Computed values

Compound; Symmetry; Method; Calculated band gap [eV]; observed
hexagonal ThSrN₂; P6₃/mmc; HSE06; 1.84; -
orthorhombic NaCm(CO₃)₂; Pmc2₁; HSE06; 6.27; -
monoclinic Ga₂Ba₂SiO₇; P2₁; r2SCAN; 3.99; -
orthorhombic Zn₂AuAgCa; Imm2; r2SCAN; 0.00; -
rhombohedral GaIn₃Na₄O₈; R3̄m; r2SCAN; 2.82; -
Bi2CmO4At; P4/mmm; r2SCAN; 0.83; -
orthorhombic TiCu₃F₈; C222; r2SCAN+U; 0.00; -
α-cristobalite beryllium fluoride; P4₁2₁2; HSE06; 10.67; -
orthorhombic Mn₄Ac₃CaO₁₂; Amm2; HSE06; 0.00; -
tetragonal Au₃Fe; P4/mmm; r2SCAN; 0.00; -
BaCrSi4O10; P4/ncc; HSE06; 4.26; -
orthorhombic LaBr₃ (lanthanum bromide); Cmcm; HSE06; 3.83; LaBr3 (P63/m): band gap 5.9 eV
monoclinic Ag₅CsF₈; C2/m; HSE06; 0.00; -
cubic URb₂Br₆; Fm3̄m; HSE06; 2.99; -
orthorhombic BiSr₃P; Pnma; HSE06; 1.20; -
monoclinic InRhLi₄; P2₁/m; r2SCAN; 0.00; -
Ba4RuRe2O12; R-3m; HSE06; 1.11; -
La3ZnGa2; P-3m1; r2SCAN; 0.00; -
tetragonal Cd₂Li₂RbF₇; I4/mmm; HSE06; 5.44; -
InGa3N4; Cm; HSE06; 2.18; InGa3N4 (alloy, P63mc): band gap 2.55 eV (film, 105 nm, 295 K, optical transmission)
monoclinic PtCeBr₆; C2/m; HSE06; 1.60; -
RbLiGa2Cl8; R-3; HSE06; 6.09; -
PbScO(AsO4); C2/c; HSE06; 4.58; -
RbNiRhBr6; P312; HSE06; 3.04; -